- tetragonal lead(II) titanate: HSE06 (remark: doubtful: it relaxed to a cell whose proportions differ from the given one's by over 8%) volume 14 Å³ per atom; vs expt.: volume 12.67 Å³/atom (158 K, diffraction)
- Ga$_2$O$_3$ (gallium sesquioxide) in #60, (1 0 0)-oriented surface, t$_{film}$ = 3.7 Å: HISS theoretical E$_{gap}$ 4.5 eV; vs expt.: bulk Ga2O3 (β, C2/m): optical gap 4.7 eV (single crystal, (100) face, UV transmission)
- GdCuCd in #189, (10-10)-oriented surface, t$_{film}$ = 19.2 Å: PBEsol DOS near E$_F$ (about ±0.2 eV) 1.169 states/eV per atom, near-E$_F$ spin polarization -21.04 %, largest on-site spin moment 7.084 μB
- V$_6$PtGa in #200, neutral vanadium monovacancy (v$_{\mathrm{V}}$), 32-atom cell, chemical potentials of the pure elements: HSE06 (remark: doubtful: it includes the strain energy of another functional's geometry) ΔE$_f$ 2.9 eV
- BeCN$_2$ in #122, (1 1 0)-oriented surface, t$_{film}$ = 10.9 Å: HSE06 theoretical E$_{gap}$ 5.8 eV
- MnZnCr$_4$S$_8$ in #216: M06-HF theoretical maximum gap around the Fermi energy 7.380 eV, theoretical electronic gap between occupied and empty levels 7.380 eV, largest on-site spin moment 4.572 μB
- PrFe$_4$As$_{12}$ in #204: PBEsol theoretical electronic gap between occupied and empty levels 0.000 eV
- NiZn$_2$Al$_6$ in #189: MACE-MPA-0 (machine-learned potential) modulus of rigidity (Hill average) 25.44 GPa, Hill Young's modulus E$_H$ 68.77 GPa, elastic constant C$_{11}$ 131.6 GPa, elastic constant C$_{12}$ 58.98 GPa, elastic constant C$_{13}$ 68.72 GPa, elastic constant C$_{33}$ 74.32 GPa
- YHSe$_2$, sheet: HSEsol E$_{vac}$ − E$_{CBM}$ 4.0 eV
- Ru$_2$Co$_3$Cu$_5$ in #187, Fe atom occupying a Ru lattice site (FeRu), 25% Fe substitution: OFR2 (remark: doubtful) DOS near E$_F$ (about ±0.4 eV) 0.754 states/eV per atom, near-E$_F$ spin polarization -21.78 %, total spin magnetic moment of the cell 9.122 μB, largest on-site spin moment 2.620 μB
- PtAuAg$_2$ in #25: PBEsol DOS near E$_F$ (about ±0.2 eV) 0.351 states/eV per atom, mean Fermi speed 8.088 10⁵ m/s, modulus of rigidity (Hill average) 43.47 GPa, Hill Young's modulus E$_H$ 120.1 GPa, ν$_H$ 0.381, v$_L$ (polycrystal) 3.812 km/s
- CrIr$_5$ in #65, W atom occupying a Cr lattice site (WCr), sublattice concentration 1/6: MGGAC DOS near E$_F$ (about ±0.4 eV) 0.755 states/eV per atom, near-E$_F$ spin polarization 22.78 %, total spin magnetic moment of the cell 7.133 μB, largest on-site spin moment 2.468 μB
- CsTl$_2$NbTe$_4$ in #121: PBEsol bulk modulus K 16 GPa
- Ag$_6$AsPSe$_8$ in #6: r²SCAN m$_e$* 0.17 m₀
- L10 NiPt, Ru atom occupying a Ni lattice site (RuNi), sublattice concentration 1/16: r²SCAN substitution energy E$_{sub}$ 0.6 eV
- Mg$_2$Rh in #189, Li atom occupying a Mg lattice site (LiMg) (12-fold site), sublattice concentration 1/18: PBEsol DOS near E$_F$ (about ±0.4 eV) 0.370 states/eV per atom